Computed values

- clausthalite (PbSe): DFT-PBE atomic volume 29.9 A^3/atom; vs experiment: volume = 28.45 Å³/atom (120 K, diffraction)
- BaSc2ZrS4 [C2/m]: MACE-MPA-0 (machine-learned potential) atomic volume 22.3 A^3/atom
- InGaO3 [R3c]: PET-MAD-S 1.6 (machine-learned potential) atomic volume 11.0 A^3/atom; vs experiment: InGaO3 (P63/mmc): volume = 11.42 Å³/atom (diffraction)
- GaB3N3As [Pmm2]: GFN1-xTB (tight binding) atomic volume 11.9 A^3/atom
- ZnSnO2 [P4/nmm]: SevenNet-l3i5+D3(BJ) (machine-learned potential) atomic volume 15.0 A^3/atom
- Sn2RbKI6 [P4/mmm]: DFT-PBE atomic volume 49.3 A^3/atom
- diamond cubic Si [Fd-3m]: SCC-DFTB (tight binding) atomic volume 20.3 A^3/atom; vs experiment: volume = 20.02 Å³/atom (298 K, diffraction)
- AlIn2P3 [P3m1]: r2SCAN+rVV10 atomic volume 23.7 A^3/atom
- Co3Ti3Ge2Si [P-6]: DFT-PBEsol atomic volume 13.1 A^3/atom
- Sc5InN6 [Cm]: PET-OMAD-S (machine-learned potential) atomic volume 13.4 A^3/atom
- In4Au [C2/m], -0.8% uniaxial strain along [010]: PET-OMat-S (machine-learned potential) atomic volume 26.2 A^3/atom
- PbSi5Ge6 [P3m1]: DFT-PBE atomic volume 23.8 A^3/atom
- Ag3VO4 [I-42m], at 4 GPa: DFT-PBE atomic volume 15.0 A^3/atom; vs experiment: Ag3VO4 (C2/c) at ambient pressure: volume = 14.55 Å³/atom (153 K, diffraction)
- AgCo4Rh [P-6], +4.5% biaxial strain in the (10-10) plane: MACE-MPA-0 (machine-learned potential) atomic volume 13.6 A^3/atom
- perovskite SnCdO3, +0.75% uniaxial strain along [010]: DFT-PBE atomic volume 12.7 A^3/atom
- GaBNP [P3m1], at 2 GPa: DFT (LDA) atomic volume 12.3 A^3/atom
- HfBaH6 [C2/m]: RPBE atomic volume 10.3 A^3/atom
- PtFe [R-3m]: SevenNet-l3i5 (machine-learned potential) atomic volume 14.3 A^3/atom; vs experiment: PtFe (P4/mmm): volume = 13.80 Å³/atom (diffraction)
- PbZrO3 [Amm2]: DFT-PBE atomic volume 15.0 A^3/atom; vs experiment: volume = 14.36 Å³/atom (diffraction)
- rutile SnO2 [P42/mnm], +2% biaxial strain in the (001) plane: PBE+D3(BJ) atomic volume 12.6 A^3/atom; vs experiment: unstrained SnO2 (P42/mnm): volume = 11.92 Å³/atom (diffraction)
- Zn2STe [P3m1]: DFT-r2SCAN atomic volume 24.0 A^3/atom
- VTa3O10 [Pm], at 5 GPa: PET-OMAD-S (machine-learned potential) atomic volume 13.0 A^3/atom
- AgLiF2 [R-3m]: DFT-r2SCAN atomic volume 11.8 A^3/atom
- ZrHfO4 [P-4m2]: RPBE atomic volume 11.7 A^3/atom